Formula	Space group	System	Functional	Remark	Result	expt.
GdFeO3	Pm-3m	at 20 GPa	DFT (PBE)	-	calculated energy band gap 0.00 eV	GdFeO3 (Pnma) at ambient pressure: band gap 2.18 eV (powder, UV-vis diffuse reflectance)
Al3GaO6	R32	-	DFT (PBEsol)	-	crystallographic density Dx 4.619 g cm⁻³; mean NN distance 1.871 Å; a-axis length 4.835 Å; c 26.28 Å	-
LaFe2P2	I4/mmm	under biaxial strain of -1.6% in the (001) plane	DFT (PBE)	-	a-axis length 3.756 Å; c 11.16 Å; crystallographic density Dx 6.591 g cm⁻³; mean NN distance 2.378 Å; minimum distance from La to its nearest neighbors 3.136 Å; longest La bond length in the first coordination shell 3.364 Å	unstrained LaFe2P2 (I4/mmm): a = 3.838, c = 11.006 Å (295 K)
Na2Sb4O11	R-3c	-	PET-OMat-S+D3(BJ) (machine-learned potential)	-	mean atomic volume 12.0 Å³ per atom	-
PbCdI4	P3m1	under biaxial strain of +2.4% in the (0001) plane	HSEsol	doubtful: the step to a band edge, which was taken from another method's bands, may not hold here	calculated min. direct gap 2.874 eV	-
rutile tin dioxide	-	biaxially strained by +2% in the (110) plane, cell otherwise fixed	SevenNet-0 (machine-learned potential)	-	lowest zone-center optical phonon frequency (negative if imaginary) 127.3 cm^-1	-
SrCaTiSnO6	I-4	under biaxial strain of -1.5% in the (100) plane	DFT (PBEsol)	doubtful	directional harmonic mean hole mass ⟨1/mh*⟩⁻¹ 1.971 m_0	-
BiSb3Te6	Cm	under biaxial strain of +2.4% in the (100) plane	PBE+D3(BJ)	-	mean atomic volume 32.7 Å³ per atom	-
Hg2SbI	P3m1	-	SevenNet-0 (machine-learned potential)	-	E_f -0.09 eV atom⁻¹	-
RbPbI2Br	Pmmm	at a pressure of 8 GPa	DFT (PBEsol)	-	directional harmonic mean hole mass ⟨1/mh*⟩⁻¹ 0.187 m_0	-
SZO	P4/mbm	-	DFT (PBEsol)	-	B0 155 GPa	SrZrO3 (Pnma): bulk modulus 157 GPa (powder, quoted from McKnight et al. and Knight and Bull)
KGaSe2	I-42d	+2.4% biaxial strain in the (001) plane, other dimensions held	RPBE	-	calculated energy band gap 1.54 eV	-
Zn2InAl3O8	Cm	-	SevenNet-0 (machine-learned potential)	without LO-TO splitting	ω_max(Γ) 674 cm^-1	-
Al2BN3	-	two-dimensional structure, biaxial strain ε∥ = +2%	DFT (PBE)	-	E(ε) − E(0) 20.68 meV per atom; mean in-plane stress (σxx + σyy)/2 (negative in compression) 4.449 N/m	-
NaSr2LaTi4O12	P-42m	under biaxial strain of -1.6% in the (001) plane	HSE03	-	calculated min. direct gap 3.110 eV	-
bismuth oxysulfide	I4/mmm	-	PBE+D3(BJ)	-	elastic stiffness c33 146.2 GPa; elastic stiffness c44 3.73 GPa; νH 0.384	-
Ru3HgC	Pm-3m	-1% uniaxial strain parallel to [110]	rev-vdW-DF2	doubtful	largest local spin magnetic moment μ_spin 0.000 Bohr magnetons; E(ε) − E(0) 1.146 meV per atom; longitudinal stress in uniaxial tension (+) or compression (−) -2.673 GPa	-
Zr2WMoS8	P3m1	-0.75% uniaxial strain along [1-100]	PBE+D3(BJ)	-	a-axis length 3.318 Å; c 24.14 Å; crystallographic density Dx 5.159 g cm⁻³; mean NN distance 2.479 Å; minimum distance from S to its nearest neighbors 2.436 Å; longest S bond length in the first coordination shell 2.527 Å	-
GaAlN2	R-3m	-	DFT (PBEsol)	-	static dielectric constant ε0 30.1	-
NbAs	I41md	-2.4% biaxial strain in the (001) plane	DFT (PBE)	without LO-TO splitting	ω_max(Γ) 276 cm^-1	unstrained NbAs (body-centred tetragonal, non-centrosymmetric (C4v), I41md): highest zone-centre phonon 275 cm⁻¹ (single crystal, 300 K, Raman spectroscopy)
K2PdC2	P-3m1	+2.4% uniaxial strain parallel to [0001]	rSCAN	-	calculated energy band gap 1.70 eV	K2PdC2 (P-3m1): optical gap 2.55 eV (at the absorption edge's inflection point, at an unstated temperature, by diffuse reflectance, on a powder)
PbCd6HgSe8	Pm	-	MACE-MPA-0 (machine-learned potential)	-	mean atomic volume 31.6 Å³ per atom	-
zinc-blende SnC	F-43m	-	DFT (PBE)	without LO-TO splitting	ω_max(Γ) 536 cm^-1	-
CaVF5	C2/c	-	PBE+U	-	net magnetic moment μ 0.00 μ_B/atom	-
LiMnNbO4	P4_322	-	DFT (PBE)	-	net magnetic moment μ 0.71 μ_B/atom	-
MgZnGe2O6	R3	-	DFT (PBE)	-	mean atomic volume 10.2 Å³ per atom	-
AlB5N6	Amm2	-	MACE-MPA-0+D3(BJ) (machine-learned potential)	-	E_f -1.10 eV atom⁻¹	-
AuAg9In2	Cmmm	-	DFT (PBEsol)	-	average DOS within approximately ±0.4 eV of the Fermi level 0.290 states/eV per atom	-
YSc2InN4	I4/mmm	-	DFT (PBEsol)	doubtful	directional harmonic mean hole mass ⟨1/mh*⟩⁻¹ 0.431 m_0	-
RhCo	R-3m	at a pressure of 4 GPa	DFT (PBEsol)	-	average DOS within approximately ±0.2 eV of the Fermi level 1.524 states/eV per atom; average Fermi velocity 3.589 10⁵ m/s; degree of spin polarisation around EF -13.82 %; largest local spin magnetic moment μ_spin 1.715 Bohr magnetons	-
C40 tungsten disilicide	-	-	DFT (PBEsol)	-	mean atomic volume 13.4 Å³ per atom	WSi2 (I4/mmm): volume 13.48 Å³/atom (diffraction)
manganese iodide	-	two-dimensional structure	DFT (PBE)	-	EA 4.33 eV	-